Computed values

| compound | symmetry | functional | remark | result | observed |
|---|---|---|---|---|---|
| In₅CuS₈ | F4̄3m, cubic | HSE | - | theoretical smallest direct gap 1.24 eV | In5CuS8 (alloy, Fd-3m): smallest direct gap 1.62 eV (300 K, photoresponse edge of a surface barrier) |
| BeW2N4 | R3m | HSE | - | theoretical smallest direct gap 1.32 eV | - |
| BiAl3Te6 | P1 | r2SCAN+rVV10 | - | theoretical smallest direct gap 0.58 eV | - |
| FeTiSnO6 | P42nm | r2SCAN+U+rVV10 | - | theoretical smallest direct gap 0.20 eV | - |
| SrAgSb | P63/mmc | r2SCAN+rVV10 | - | theoretical smallest direct gap 0.70 eV | - |
| GaAu₃O₄ | P1̄, triclinic | HSE | - | theoretical smallest direct gap 1.64 eV | - |
| ZrNi₂S₄ | Cm, monoclinic | r²SCAN | - | theoretical smallest direct gap 0.76 eV | - |
| TlKBr₄ | I4₁/a, tetragonal | r2SCAN+rVV10 | - | theoretical smallest direct gap 1.99 eV | - |
| ZnSc2CrO6 | R3 | r2SCAN+U | - | theoretical smallest direct gap 0.79 eV | - |
| LiK₂Sb₃O₉ | C2/c, monoclinic | HSE | - | theoretical smallest direct gap 3.37 eV | - |
| CoZnAg₂S₃ | Cc, monoclinic | HSE06+D3 | - | theoretical smallest direct gap 2.19 eV; ρ_calc 5.38 g cm⁻³ | - |
| Li₂GeIrO₆ | P222₁, orthorhombic | HSE | - | theoretical smallest direct gap 1.90 eV | - |
| CdAg₂At₄ | I4̄2m, tetragonal | HSE | - | theoretical smallest direct gap 1.79 eV; theoretical fundamental gap including spin–orbit effects 0.88 eV | - |
| Ni₃BaSe₄ | P2₁/m, monoclinic | r²SCAN | - | theoretical smallest direct gap 0.58 eV | - |
| Al₃ScO₆ | Pbca, orthorhombic | r²SCAN | - | theoretical smallest direct gap 5.13 eV | - |
| BiSb₂Se₅ | C2/m, monoclinic | r2SCAN+rVV10 | - | theoretical smallest direct gap 0.51 eV | - |
| InAl4N5 | P21 | HSE | - | theoretical smallest direct gap 4.21 eV; ρ_calc 4.33 g cm⁻³; energy relative to competing phases 33 meV per atom | Al0.8In0.2N (alloy, P63mc): band gap 4.44 eV (film, in the basal plane, 300 K, spectroscopic ellipsometry) |
| Ag₄TeO₅ | P1̄, triclinic | HSE | - | theoretical smallest direct gap 1.02 eV | - |
| PdSb₂O₆ | P3̄1m, trigonal | HSE | - | theoretical smallest direct gap 3.18 eV | - |
| GaScCu₂S₄ | I4̄, tetragonal | HSE | - | theoretical smallest direct gap 2.77 eV | - |
| ZnO (zinc monoxide) | P6₃/mmc, hexagonal | HSE | - | theoretical smallest direct gap 2.50 eV | ZnO (P63mc): band gap 3.4 eV (298 K) |
| NdFeO₃ (neodymium ferrite) | R3̄c, rhombohedral | r2SCAN+U | 4f levels left out | theoretical smallest direct gap 2.74 eV | NdFeO3 (orthorhombic, Pnma): optical gap 2.06 eV |
| BaAlO2(O2) | P1 | r²SCAN | - | theoretical smallest direct gap 0.71 eV | - |
| AlVO₄ (aluminium orthovanadate) | P3₁21, trigonal | HSE | - | theoretical smallest direct gap 5.28 eV | - |
| Bi2SbTe5 | P-3m1 | r2SCAN+rVV10 | - | theoretical smallest direct gap 0.36 eV | - |
| BaAg₆K₄F₂₄ | P1, triclinic | HSE | - | theoretical smallest direct gap 1.44 eV; theoretical fundamental gap including spin–orbit effects 1.37 eV | - |
| K2IF | P4/nmm | r²SCAN | - | theoretical smallest direct gap 4.91 eV | - |
| Bi₂AcNa₃Se₆ | C2/m, monoclinic | HSE | - | theoretical smallest direct gap 2.82 eV | - |
| CuSiO₃ (copper(II) metasilicate) | Pmma, orthorhombic | r2SCAN+U | - | theoretical smallest direct gap 2.88 eV | CuSiO3 (dehydrated dioptase, R-3): band gap 3.52 eV (powder, 300 K, UV-VIS reflectance) |
| Zn2SnO3(CO3) | P21/m | r2SCAN+rVV10 | - | theoretical smallest direct gap 2.78 eV | - |
| BaSO₄ (barium sulphate) | P4₂/mcm, tetragonal | HSE | - | theoretical smallest direct gap 6.38 eV; theoretical fundamental gap including spin–orbit effects 6.14 eV | - |
| ThVO3N | C2/m | HSE | - | theoretical smallest direct gap 3.80 eV; ρ_calc 6.59 g cm⁻³; energy relative to competing phases 171 meV per atom | - |